{"formula": "intermetallic InAg6Al", "sg": "P-6m2, no. 187", "xc": "PBEsol", "V/N [A^3/atom]": 17.0}
{"formula": "K2NaIrF6 (potassium sodium iridium fluoride)", "sg": "Fm-3m, no. 225", "xc": "HSE06", "V/N [A^3/atom]": 15.2}
{"formula": "BaSiF6", "sg": "R-3m", "case": "+1% uniaxial strain along [0001]", "xc": "MS0", "V/N [A^3/atom]": 13.3, "expt.": "unstrained BaSiF6 (R-3m): volume = 13.08 Å³/atom (diffraction)"}
{"formula": "dicobalt boride", "sg": "I4/mcm, no. 140", "xc": "PBEsol", "V/N [A^3/atom]": 8.4, "expt.": "volume = 8.85 Å³/atom (diffraction)"}
{"formula": "intermetallic HfTiAl2", "sg": "P4/mmm, no. 123", "xc": "SevenNet-0 (machine-learned potential)", "V/N [A^3/atom]": 17.6}
{"formula": "L12 VPd3", "case": "+1.6% biaxial strain in the (111) plane", "xc": "MEAM (force field)", "remark": "not the ground state", "V/N [A^3/atom]": 14.7, "expt.": "unstrained VPd3 (I4/mmm): volume = 14.34 Å³/atom (diffraction)"}
{"formula": "In4PAsSb2", "sg": "Pmm2", "case": "at 6 GPa", "xc": "r2SCANh", "V/N [A^3/atom]": 28.0}
{"formula": "Hg3STe2", "sg": "Cmc21", "xc": "r2SCAN+rVV10", "V/N [A^3/atom]": 31.4}
{"formula": "intermetallic Nb2MoRh", "sg": "Fm-3m, no. 225", "xc": "AM05", "V/N [A^3/atom]": 15.9}
{"formula": "intermetallic CaAg2", "sg": "Imma, no. 74", "case": "-3% biaxial strain in the (010) plane", "xc": "r2SCAN", "V/N [A^3/atom]": 22.3, "expt.": "unstrained CaAg2 (Imma): volume = 23.05 Å³/atom (diffraction)"}
{"formula": "wurtzite SiGe", "case": "at 4 GPa", "xc": "r2SCANh", "V/N [A^3/atom]": 20.3}
{"formula": "intermetallic Ba3Ca", "sg": "Fm-3m, no. 225", "xc": "rMS-RPBEl", "V/N [A^3/atom]": 61.9}
{"formula": "In3P2As", "sg": "Pmm2, no. 25", "xc": "GFN1-xTB (tight binding)", "V/N [A^3/atom]": 27.0}
{"formula": "Sr3SiCl2", "sg": "Immm, no. 71", "xc": "HSE06", "V/N [A^3/atom]": 31.8}
{"formula": "Ga7P3As2Sb2", "sg": "R3m, no. 160", "xc": "GFN1-xTB (tight binding)", "V/N [A^3/atom]": 24.7}
{"formula": "Pt2S3Se", "sg": "Pm", "xc": "r2SCAN+rVV10", "V/N [A^3/atom]": 19.4}
{"formula": "BiO2", "sg": "C2/c", "xc": "vdW-DF3-opt2", "V/N [A^3/atom]": 14.3, "expt.": "volume = 13.98 Å³/atom (diffraction)"}
{"formula": "Ti4Co2Al5Ga", "sg": "I4/mmm", "xc": "PET-OMat-S (machine-learned potential)", "V/N [A^3/atom]": 14.6}
{"formula": "In5GaP5As", "sg": "P3m1, no. 156", "case": "-1% biaxial strain in the (11-20) plane", "xc": "r2SCAN+SOC", "V/N [A^3/atom]": 24.9}
{"formula": "Ga4SSe3Te2", "sg": "R3m", "xc": "HSE06+D3(BJ)", "V/N [A^3/atom]": 21.8}
{"formula": "intermetallic LaAu5", "sg": "F-43m, no. 216", "xc": "HSE06", "V/N [A^3/atom]": 20.4}
{"formula": "Ti3S3Se2Te", "sg": "Cm, no. 8", "xc": "r2SCAN+D3(BJ)", "V/N [A^3/atom]": 21.5}
{"formula": "HfP2O6F2", "sg": "P-3m1, no. 164", "xc": "SevenNet-l3i5+D3(BJ) (machine-learned potential)", "V/N [A^3/atom]": 14.1}
{"formula": "MgTaZn", "sg": "P4/nmm", "xc": "SOGGA11", "V/N [A^3/atom]": 18.5}